Q: What does r²SCAN give for Hf2SiN4 (space group Pnma)?
A: The cell volume per atom is 12 Å³/atom.

Task: estimate the r²SCAN result for Ni2TiMg (space group Fm-3m).
Answer: total magnetic moment per atom 0.0 μ_B/atom

Task: estimate the r2SCAN+rVV10 result for VNbSe2 (space group P63/mmc).
Answer: D_calc 7.14 g/cm3, decomposition energy (negative if stable) 188 meV per atom, cohesive energy 5.08 eV atom⁻¹ and electronic density of states at the Fermi level N(EF) 0.53 per eV per atom

Task: estimate the r²SCAN result for Ni2BaO2 (space group I41/amd).
Answer: D_calc 5.92 g/cm3, decomposition energy (negative if stable) 262 meV per atom and cohesive energy 4.79 eV atom⁻¹

Task: estimate the r²SCAN result for Zr3GaN5 (space group Cm).
Answer: D_calc 6.26 g/cm3, decomposition energy (negative if stable) 51 meV per atom, cohesive energy 6.37 eV atom⁻¹ and electronic density of states at the Fermi level N(EF) 0.03 per eV per atom

Task: estimate the HSE06 result for SnHgK2Te4 (space group I-42m).
Answer: calculated smallest direct band-gap energy Eg,dir 1.36 eV

Task: estimate the r2SCAN+DMFT at 600 K with a fixed double counting, paramagnetic result for TlPd2CoH (space group Pmmm) (double counting: fixed, bands: r2scan, kelvin: 600).
Answer: charge gap of the paramagnetic DMFT solution 0.0 eV, largest long-time local moment (z component, paramagnetic DMFT) 1.32 μB and largest unscreened (instantaneous) local moment along one axis within DMFT 1.72 μB

Q: What does r²SCAN give for NiLiN (space group Pmc21)?
A: The ΔHf is -0.1 eV atom⁻¹.

Task: estimate the G0W0 with the Wannier-Mott model (from r2SCAN) result for GaInS3 (space group Pnnm) (remark: estimated for the indirect exciton, with the direct one at 3.06 eV, and with the binding by the Wannier-Mott model).
Answer: calculated optical gap E_opt from G_0W_0 plus the Bethe-Salpeter equation 2.94 eV
In experiments on GaInS3 (P61), the band gap is 2.73 eV (imaging spectroscopic ellipsometry).

Task: estimate the r2SCAN+rVV10 result for the (100) Bi3CoCa8N3 surface (space group P4/mmm).
Answer: surface energy 1.0 J/m2

Task: estimate the r2SCAN+U result for WCuO4 (space group C2/c).
Answer: altermagnetic (AM) stabilisation energy ΔE = min(E_non-AM) − min(EAM) -1.4 meV per magnetic atom

Q: What does r²SCAN give for AuPd6Fe (space group P4/mmm)?
A: The bulk modulus is 180 GPa.

Q: What does r2SCAN+rVV10 give for AlC (space group P3m1)?
A: The cell volume per atom is 12 Å³/atom.

Task: estimate the r²SCAN result for Ge2C (space group C2/m).
Answer: largest local moment 0.22 μB, μ0M 0.00 T, magnitude of the spin polarisation of the Fermi-level density of states 0.00 % and E(lowest non-FM order) − E(FM) -5 meV per magnetic atom

Task: estimate the r²SCAN result for Co2V4LiB12 (space group Immm).
Answer: shear modulus 229 GPa and Young's modulus of elasticity 537 GPa

Task: estimate the r2SCAN+rVV10 result for RuNbO5 (space group C2).
Answer: total magnetic moment per atom 0.0 μ_B/atom

Q: What does r2SCAN+U give for Ti2GeO3 (space group P4/mmm) (remark: the magnetic order is undecided)?
A: The largest local moment is 0.12 μB, the μ0M is 0.00 T, the magnitude of the spin polarisation of the Fermi-level density of states is 0.00 % and the E(lowest non-FM order) − E(FM) is -2 meV per magnetic atom.

Q: What does r2SCAN+U+rVV10 give for MoOsScZnBa4O12 (space group P63mc)?
A: The bulk modulus is 134 GPa.

Task: estimate the r²SCAN result for La2Ca3N4 (space group P-3m1).
Answer: D_calc 4.51 g/cm3, decomposition energy (negative if stable) 223 meV per atom and cohesive energy 4.68 eV atom⁻¹

Q: What does r²SCAN give for IrBaO4 (space group Pm)?
A: The total magnetic moment per atom is 0.0 μ_B/atom.

Task: estimate the r²SCAN result for Lu2O3 (space group Ia-3) (no spin).
Answer: ΔHf -3.9 eV atom⁻¹
As measured, Lu2O3 (Ia-3) has a formation enthalpy of -449 kcal/mol.

Q: What does r²SCAN give for the (102) surface of Cu4I3Br (space group I-42m)?
A: The surface energy is 0.1 J/m2.

Task: estimate the r2SCAN+U result for Sr2CuTaO6 (space group I4/m).
Answer: D_calc 7.02 g/cm3 and decomposition energy (negative if stable) 26 meV per atom

Q: What does GGA-PBEsol give for MoMn5C3 (space group Cm)?
A: The shear modulus is 108 GPa and the Young's modulus of elasticity is 284 GPa.